First-principles data

compound	symmetry	case	functional	result	measured
Sn3Sb4	P-43m, No. 215	-	r2SCAN+rVV10	volume 34.2 Å3/atom	-
MnTi2GeO6	R3, No. 146	-	r2SCAN+U	electron band mass 8.00 m0	-
YAgW2O8	P-1, No. 2	-	r2SCAN	number of electrons in occupied 4d states per Ag atom 9.8; VBM-referenced center of mass of the occupied Ag 4d partial DOS -1.92 eV; number of electrons in occupied 4d states per Y atom 1.0; VBM-referenced center of mass of the occupied Y 4d partial DOS -4.83 eV; number of electrons in occupied 5d states per W atom 3.1; VBM-referenced center of mass of the occupied W 5d partial DOS -5.71 eV	-
In2SnI8	C2/m	119Sn Mössbauer spectrum	r2SCAN+rVV10	chemical isomer shift of tin relative to SnO2 or CaSnO3 4.06 mm/s; Sn quadrupole splitting -0.20 mm/s; EFG V_zz (Sn) 2.23 ×10²¹ V/m²; (V_xx − V_yy)/V_zz at the Sn site 0.75	-
CrSn3Se6	R3	-	r2SCAN+rVV10	mean energy of the filled selenium 4p states measured from the Fermi level -3.10 eV	-
In2GeSe	I-42d, No. 122	-	r2SCAN + SOC	spin splitting ΔE_VB 4 meV; spin-orbit-induced spin splitting in the conduction band 0.00 meV; conduction-band spin-splitting coefficient α 0.79 eV Å	-
Li2NiZrO4	I-4m2, No. 119	-	r2SCAN+U shifted to the HSE06 gap	refractive index at 589 nm (E ⊥ c) 2.04; refractive index along the c axis at 589 nm 2.06	-
Ta3Fe8In	P3m1, No. 156	-	r2SCAN	ΔH_f -0.04 eV/atom	-
LaYO2(CN2)	P3m1, No. 156	-	r2SCAN	electron density-of-states effective mass 3.7 m0; effective density of states in the conduction band at 300 K 1.8e+20 cm^-3; energy separation between the two lowest conduction bands 0.49 eV; effective mass of a hole (m*_h) 2.2 m0; valence band DOS mass 12 m0; effective density of states in the valence band at 300 K 1.1e+21 cm^-3	-
ordered BaIrGe0.5Si0.5	P4mm, No. 99	-	r2SCAN+rVV10	number of electrons in occupied 5p states per Ba atom 6.0; mean energy of the filled barium 5p states measured from the Fermi level -14.09 eV; number of electrons in occupied 5d states per Ir atom 8.2; mean energy of the filled iridium 5d states measured from the Fermi level -3.26 eV; number of electrons in occupied 4s states per Ge atom 1.6; mean energy of the filled germanium 4s states measured from the Fermi level -8.96 eV	-
InNbO4	Cmcm	-	r2SCAN	volume 14.8 Å3/atom	InNbO4 (P2/c): volume = 11.96 Å³/atom (diffraction)
Rh3Si	Pnma, No. 62	-	r2SCAN	ΔH_f -0.53 eV/atom	-
Ac3Ni2GaO9	P-3m1	-	HSE06	computed E_gap 0.00 eV	-
Mg2Ni3Zn	R-3m, No. 166	-	r2SCAN	C11 189 GPa; C12 90.4 GPa; C13 83.7 GPa; C33 208 GPa; C44 56.1 GPa; C14 12.3 GPa	-
YCu3Se3	R-3, No. 148	-	r2SCAN	ΔH_f -0.87 eV/atom	-
Li2HfAl9	P4/mmm, No. 123	-	r2SCAN	C_abs/V of a small sphere in water (400–700 nm) 7.7 μm²/μm³; C_abs/V of a small sphere in water (700–1350 nm) 2.9 μm²/μm³	-